Calculated properties

Experimentally, CsPbCl3 (Pm-3m) has a C44 of 5.04 GPa (by ultrasound), a Poisson's ratio of 0.373 (cubic perovskite, single crystal, 323 K, isotropic Hill average from single-crystal elastic constants, ultrasonic pulse), a longitudinal speed of sound of 2.594 km/s (cubic perovskite, single crystal, 323 K, isotropic Hill average from single-crystal elastic constants, ultrasonic pulse), a transverse speed of sound of 1.166 km/s (cubic perovskite, single crystal, 323 K, isotropic Hill average from single-crystal elastic constants, ultrasonic pulse) and a Debye temperature of 119 K (cubic perovskite, single crystal, 323 K, from elastic constants, isotropic Hill average from single-crystal elastic constants, ultrasonic pulse). We ran r2SCAN+D3(BJ) on cubic CsPbCl3 (Pm-3m) and found that its stiffness matrix element C44 is 5.41 GPa, its Voigt-Reuss-Hill Poisson ratio ν_VRH is 0.317, its longitudinal sound velocity vl (polycrystalline) is 3.138 km s⁻¹, its isotropic aggregate VS is 1.624 km s⁻¹ and its Debye characteristic temperature from elastic data is 164.4 K. When YGe2TaO8 (I-4m2, no. 119) is calculated with MACE-MPA-0 (machine-learned potential), the stiffness matrix element C44 is 71.51 GPa, the Voigt-Reuss-Hill Poisson ratio ν_VRH is 0.321, the longitudinal sound velocity vl (polycrystalline) is 6.848 km s⁻¹, the isotropic aggregate VS is 3.517 km s⁻¹ and the Debye characteristic temperature from elastic data is 508.1 K. Measurements on Nb0.25Ta0.75 (alloy, Im-3m) find a Debye temperature of 260 K. When Ta3Nb (Fm-3m, no. 225) is calculated with DFT-PBE, the stiffness matrix element C44 is 62.54 GPa, the Voigt-Reuss-Hill Poisson ratio ν_VRH is 0.364, the longitudinal sound velocity vl (polycrystalline) is 4.358 km s⁻¹, the isotropic aggregate VS is 2.013 km s⁻¹ and the Debye characteristic temperature from elastic data is 256.5 K. We ran DFT (LDA) on ScBi (Fm-3m, no. 225) and found that its stiffness matrix element C44 is 21.70 GPa. We ran MACE-MPA-0+D3(BJ) (machine-learned potential) on Ba2CaTi3O9 (P-3m1) and found that its stiffness matrix element C44 is 96.83 GPa, its Voigt-Reuss-Hill Poisson ratio ν_VRH is 0.256, its longitudinal sound velocity vl (polycrystalline) is 7.791 km s⁻¹, its isotropic aggregate VS is 4.463 km s⁻¹ and its Debye characteristic temperature from elastic data is 637.3 K. We ran MACE-MPA-0 (machine-learned potential) on Sr2PbGeO6 (P4/mmm, no. 123) and found that its stiffness matrix element C44 is 62.31 GPa, its Voigt-Reuss-Hill Poisson ratio ν_VRH is 0.262, its longitudinal sound velocity vl (polycrystalline) is 5.774 km s⁻¹, its isotropic aggregate VS is 3.278 km s⁻¹ and its Debye characteristic temperature from elastic data is 452.7 K. We ran SevenNet-l3i5 (machine-learned potential) on SbRuFe2O6 (R3, no. 146) and found that its stiffness matrix element C44 is 68.26 GPa. When Zr2InBiTe2 (P-4m2, no. 115) is calculated with MACE-MPA-0 (machine-learned potential), the stiffness matrix element C44 is 40.97 GPa and the Voigt-Reuss-Hill Poisson ratio ν_VRH is 0.302. We ran DFT-PBE on Hf3NbO8 (P4/mmm) and found that its stiffness matrix element C44 is 64.64 GPa, its Voigt-Reuss-Hill Poisson ratio ν_VRH is 0.316, its longitudinal sound velocity vl (polycrystalline) is 6.361 km s⁻¹, its isotropic aggregate VS is 3.299 km s⁻¹ and its Debye characteristic temperature from elastic data is 496.0 K. We ran PET-OMat-S (machine-learned potential) on KGdCr2O6 (P4/mmm, no. 123) and found that its stiffness matrix element C44 is 91.08 GPa. We ran PET-OMat-S (machine-learned potential) on SbNi2AlO6 (R3, no. 146) and found that its stiffness matrix element C44 is 104.9 GPa, its Voigt-Reuss-Hill Poisson ratio ν_VRH is 0.263, its longitudinal sound velocity vl (polycrystalline) is 7.466 km s⁻¹, its isotropic aggregate VS is 4.232 km s⁻¹ and its Debye characteristic temperature from elastic data is 644.6 K. We ran PET-OMat-S (machine-learned potential) on HfNbAl3C4 (P-6m2, no. 187) and found that its stiffness matrix element C44 is 156.9 GPa. When CrZrCN (R3m, no. 160) is calculated with PET-OMat-S (machine-learned potential) (remark: not the ground state), the stiffness matrix element C44 is 136.4 GPa, the Voigt-Reuss-Hill Poisson ratio ν_VRH is 0.257, the longitudinal sound velocity vl (polycrystalline) is 7.935 km s⁻¹, the isotropic aggregate VS is 4.537 km s⁻¹ and the Debye characteristic temperature from elastic data is 679.4 K. We ran EAM (force field) on FePd6Au (P4/mmm) and found that its stiffness matrix element C44 is 71.10 GPa, its Voigt-Reuss-Hill Poisson ratio ν_VRH is 0.381, its longitudinal sound velocity vl (polycrystalline) is 4.480 km s⁻¹, its isotropic aggregate VS is 1.962 km s⁻¹ and its Debye characteristic temperature from elastic data is 269.6 K. When AlInN2 (P3m1, no. 156) (lattice fixed to that of AlGaN2) is calculated with MACE-MPA-0+D3(BJ) (machine-learned potential), the stiffness matrix element C44 is 24.65 GPa, the Voigt-Reuss-Hill Poisson ratio ν_VRH is 0.429, the longitudinal sound velocity vl (polycrystalline) is 7.393 km s⁻¹, the isotropic aggregate VS is 2.614 km s⁻¹ and the Debye characteristic temperature from elastic data is 398.2 K. Experiment gives AuAl2 (Fm-3m) a Debye temperature of 297 K (CaF2 type, calorimetric, from 1.4-4.2 K heat capacity, low-temperature calorimetry). When purple plague (AuAl2) (Fm-3m) is calculated with DFT-PBEsol, the stiffness matrix element C44 is 52.72 GPa, the Voigt-Reuss-Hill Poisson ratio ν_VRH is 0.339, the longitudinal sound velocity vl (polycrystalline) is 4.706 km s⁻¹, the isotropic aggregate VS is 2.321 km s⁻¹ and the Debye characteristic temperature from elastic data is 295.8 K. We ran SevenNet-0 (machine-learned potential) on HgZnSTe (R3m, no. 160) and found that its stiffness matrix element C44 is 8.29 GPa. When NbMoN2 (P3m1, no. 156) is calculated with SevenNet-l3i5 (machine-learned potential), the stiffness matrix element C44 is 100.2 GPa, the Voigt-Reuss-Hill Poisson ratio ν_VRH is 0.338, the longitudinal sound velocity vl (polycrystalline) is 7.528 km s⁻¹, the isotropic aggregate VS is 3.724 km s⁻¹ and the Debye characteristic temperature from elastic data is 564.8 K. When TiSiC2 (P6_3mc, no. 186) is calculated with PET-OMat-S+D3(BJ) (machine-learned potential), the stiffness matrix element C44 is 53.44 GPa, the Voigt-Reuss-Hill Poisson ratio ν_VRH is 0.317, the longitudinal sound velocity vl (polycrystalline) is 8.975 km s⁻¹, the isotropic aggregate VS is 4.646 km s⁻¹ and the Debye characteristic temperature from elastic data is 683.7 K. In the lab, Cd (P63/mmc) shows a C44 of 19.9 GPa (at 300 K, by ultrasonic pulse-echo, on a single crystal), a Poisson's ratio of 0.3 (293 K, isotropic solid), a longitudinal speed of sound of 2.78 km/s (bulk (plate) velocity), a transverse speed of sound of 1.5 km/s (293 K, isotropic solid) and a Debye temperature of 165 K (average value). We ran CHGNet 0.3.0 (machine-learned potential) on hcp Cd and found that its stiffness matrix element C44 is 2.95 GPa, its Voigt-Reuss-Hill Poisson ratio ν_VRH is 0.448, its longitudinal sound velocity vl (polycrystalline) is 2.325 km s⁻¹, its isotropic aggregate VS is 0.711 km s⁻¹ and its Debye characteristic temperature from elastic data is 85.27 K. We ran MACE-MPA-0 (machine-learned potential) on In4PbSi (R3m, no. 160) and found that its stiffness matrix element C44 is 14.42 GPa, its Voigt-Reuss-Hill Poisson ratio ν_VRH is 0.428, its longitudinal sound velocity vl (polycrystalline) is 2.359 km s⁻¹, its isotropic aggregate VS is 0.838 km s⁻¹ and its Debye characteristic temperature from elastic data is 93.08 K. We ran PET-MAD-S 1.6 (machine-learned potential) on Cu2HfWO6 (R-3, no. 148) and found that its stiffness matrix element C44 is 92.36 GPa, its Voigt-Reuss-Hill Poisson ratio ν_VRH is 0.349, its longitudinal sound velocity vl (polycrystalline) is 5.963 km s⁻¹, its isotropic aggregate VS is 2.872 km s⁻¹ and its Debye characteristic temperature from elastic data is 430.8 K. When LuIn2Ga (P4/mmm) is calculated with SevenNet-0 (machine-learned potential), the stiffness matrix element C44 is 19.02 GPa, the Voigt-Reuss-Hill Poisson ratio ν_VRH is 0.403, the longitudinal sound velocity vl (polycrystalline) is 2.804 km s⁻¹, the isotropic aggregate VS is 1.133 km s⁻¹ and the Debye characteristic temperature from elastic data is 134.8 K. When 4H-Ag is calculated with PET-OMat-S (machine-learned potential), the stiffness matrix element C44 is 23.38 GPa. We ran MACE-MPA-0 (machine-learned potential) on CoAl2B6 (R-3m) (remark: not the ground state) and found that its stiffness matrix element C44 is 19.79 GPa and its Voigt-Reuss-Hill Poisson ratio ν_VRH is 0.382. We ran DFT-PBEsol on PbSnSSe (R3m) and found that its stiffness matrix element C44 is 50.85 GPa, its Voigt-Reuss-Hill Poisson ratio ν_VRH is 0.264, its longitudinal sound velocity vl (polycrystalline) is 3.789 km s⁻¹, its isotropic aggregate VS is 2.146 km s⁻¹ and its Debye characteristic temperature from elastic data is 239.9 K. We ran PET-OMat-S (machine-learned potential) on Ti3Cr3Al2C4 (P3m1) and found that its stiffness matrix element C44 is 112.2 GPa, its Voigt-Reuss-Hill Poisson ratio ν_VRH is 0.233, its longitudinal sound velocity vl (polycrystalline) is 8.020 km s⁻¹, its isotropic aggregate VS is 4.735 km s⁻¹ and its Debye characteristic temperature from elastic data is 691.0 K. When PdCo3 (R-3m, no. 166) is calculated with EAM (force field), the stiffness matrix element C44 is 53.85 GPa, the Voigt-Reuss-Hill Poisson ratio ν_VRH is 0.349, the longitudinal sound velocity vl (polycrystalline) is 5.172 km s⁻¹, the isotropic aggregate VS is 2.492 km s⁻¹ and the Debye characteristic temperature from elastic data is 361.5 K. When Sr3Ti2SnO9 (P4/mmm, no. 123) is calculated with rigid-ion Morse (force field), the stiffness matrix element C44 is 110.4 GPa, the Voigt-Reuss-Hill Poisson ratio ν_VRH is 0.254, the longitudinal sound velocity vl (polycrystalline) is 7.291 km s⁻¹, the isotropic aggregate VS is 4.186 km s⁻¹ and the Debye characteristic temperature from elastic data is 595.7 K. We ran GFN1-xTB (tight binding) on In3AlGa2P6 (P31m, no. 157) and found that its stiffness matrix element C44 is 25.11 GPa, its Voigt-Reuss-Hill Poisson ratio ν_VRH is 0.305, its estimated Vickers hardness (empirical correlation) is 4.779 GPa, its longitudinal sound velocity vl (polycrystalline) is 5.295 km s⁻¹, its isotropic aggregate VS is 2.804 km s⁻¹ and its Debye characteristic temperature from elastic data is 323.7 K. We ran MACE-MPA-0 (machine-learned potential) on Ca2TiPbO6 (P4/mmm, no. 123) and found that its stiffness matrix element C44 is 47.66 GPa, its Voigt-Reuss-Hill Poisson ratio ν_VRH is 0.302, its longitudinal sound velocity vl (polycrystalline) is 6.661 km s⁻¹, its isotropic aggregate VS is 3.550 km s⁻¹ and its Debye characteristic temperature from elastic data is 496.0 K. When Cd2HgZnTe4 (P3m1, no. 156) (P3m1 chemical order, 30% hetero-pairs) is calculated with Stillinger-Weber (force field), the stiffness matrix element C44 is 15.72 GPa, the ω_max(Γ) of the simulation cell is 261.9 cm^-1, the configurational energy relative to the ordered P3m1 structure containing 20% unlike pairs is -0.080 meV per atom, the Voigt-Reuss-Hill Poisson ratio ν_VRH is 0.321, the longitudinal sound velocity vl (polycrystalline) is 3.312 km s⁻¹ and the isotropic aggregate VS is 1.701 km s⁻¹.